Calculated properties

We ran PBEsol+D3(BJ) on Al4Ga4N7As (#6) and found that its density of states within about 0.4 eV of the Fermi level is 0.055 states/eV per atom.
We ran r2SCAN+rVV10 on V2Mo2S7Se (#6) (uniaxially strained by -3% along [001]) and found that its density of states within about 0.4 eV of the Fermi level is 0.190 states/eV per atom, its spin polarisation near the Fermi level is -43.19 % and its largest spin moment on one atom is 0.926 μB.
We ran PBEsol on Fe2CO (#166) (treated as non-magnetic) and found that its density of states within about 0.4 eV of the Fermi level is 1.490 states/eV per atom.
When cementite-type tricobalt carbide is calculated with r2SCAN, the density of states within about 0.4 eV of the Fermi level is 0.851 states/eV per atom, the spin polarisation near the Fermi level is -61.01 % and the largest spin moment on one atom is 1.324 μB.
We ran PBEsol on Ti4MgO8 (#166) and found that its density of states within about 0.4 eV of the Fermi level is 0.332 states/eV per atom.
We ran PBEsol on SnTa3S6 (#193) (under biaxial strain of -2% in the (11-20) plane) and found that its density of states within about 0.4 eV of the Fermi level is 0.257 states/eV per atom, its energy relative to the unstrained cell is 8.620 meV/atom and its mean in-plane stress, positive in tension is -3.333 GPa.
We ran PBEsol on FeMnAs (#129) (under biaxial strain of +1.5% in the (001) plane) and found that its density of states within about 0.4 eV of the Fermi level is 0.735 states/eV per atom, its largest spin moment on one atom is 3.054 μB, its energy relative to the unstrained cell is 4.631 meV/atom and its mean in-plane stress, positive in tension is 3.213 GPa. When unstrained FeMnAs (Cu2Sb type, P4/nmm) is measured, the ordered moment is 3.6 μB (for Mn, M(II) site, mainly Mn).
We ran PBE on Hf4Zr2CN5 (Cm) and found that its density of states within about 0.4 eV of the Fermi level is 0.275 states/eV per atom.
We ran AM05 on L12 triiron aluminide (treated as non-magnetic) and found that its density of states within about 0.4 eV of the Fermi level is 2.232 states/eV per atom.
We ran PBEsol on Sn3Ag12Sb (#25) (uniaxially strained by +1.5% along [100]) and found that its density of states within about 0.4 eV of the Fermi level is 0.258 states/eV per atom, its energy relative to the unstrained cell is 1.085 meV/atom and its uniaxial stress, positive in tension is 1.207 GPa.
When Hg6SeTe5 (P-3m1) is calculated with PBEsol, the density of states within about 0.4 eV of the Fermi level is 0.460 states/eV per atom.
When NbTiGeSi3 (#21) is calculated with r2SCAN+rVV10, the density of states within about 0.4 eV of the Fermi level is 0.268 states/eV per atom.
When vanadium(IV) oxide (VO2) (#14) (keeping the HfO2 lattice) is calculated with PBEsol, the density of states within about 0.4 eV of the Fermi level is 0.447 states/eV per atom and the spin polarisation near the Fermi level is 82.41 %.
We ran PBEsol on Ta6NbC7 (R-3m) (at 6 GPa) and found that its density of states within about 0.4 eV of the Fermi level is 0.307 states/eV per atom.
When ZrTaC2 (R-3m) is calculated with PBE, the density of states within about 0.4 eV of the Fermi level is 0.272 states/eV per atom and the energy relative to the P-3m1 order is -44.26 meV/atom.
We ran LAK on Ti7TaSi8 (#47) and found that its density of states within about 0.4 eV of the Fermi level is 0.536 states/eV per atom.
When Mn3FeNi12 (P4/mmm) (+4.5% biaxial strain in the (001) plane, other dimensions held) is calculated with LDA, the density of states within about 0.4 eV of the Fermi level is 1.083 states/eV per atom, the spin polarisation near the Fermi level is 0.97 %, the largest spin moment on one atom is 3.071 μB, the energy relative to the unstrained cell is 58.12 meV/atom and the mean in-plane stress, positive in tension is 17.90 GPa.
We ran PBEsol on Ti3ZrSe8 (#115) (under biaxial strain of -2% in the (100) plane) and found that its density of states within about 0.4 eV of the Fermi level is 0.443 states/eV per atom, its energy relative to the unstrained cell is 8.407 meV/atom and its mean in-plane stress, positive in tension is -2.968 GPa.
When In2Cu3Li (#194) is calculated with PBEsol, the density of states within about 0.4 eV of the Fermi level is 0.373 states/eV per atom.
When Al8Co4Hf (#139) is calculated with PW91, the density of states within about 0.4 eV of the Fermi level is 0.627 states/eV per atom.
We ran r2SCAN on Pt5Se4 (#14) (under biaxial strain of -3% in the (001) plane) and found that its density of states within about 0.4 eV of the Fermi level is 0.285 states/eV per atom, its energy relative to the unstrained cell is 27.75 meV/atom and its mean in-plane stress, positive in tension is -8.203 GPa.
We ran PBEsol on Co4MnW3P4 (#6) (under biaxial strain of +1.6% in the (010) plane) and found that its density of states within about 0.4 eV of the Fermi level is 0.723 states/eV per atom, its spin polarisation near the Fermi level is -2.67 %, its largest spin moment on one atom is 2.740 μB and its energy relative to the unstrained cell is 4.645 meV/atom.
When MnTe (Cmcm) is calculated with WC, the density of states within about 0.4 eV of the Fermi level is 0.644 states/eV per atom and the largest spin moment on one atom is 3.733 μB. In experiments on MnTe (P63/mmc), the ordered moment is 4.62 μB (single crystal, for Mn, 2 K, single-crystal neutron diffraction).
We ran PBEsol on PtFeMn (#42) and found that its density of states within about 0.4 eV of the Fermi level is 1.174 states/eV per atom and its largest spin moment on one atom is 2.422 μB.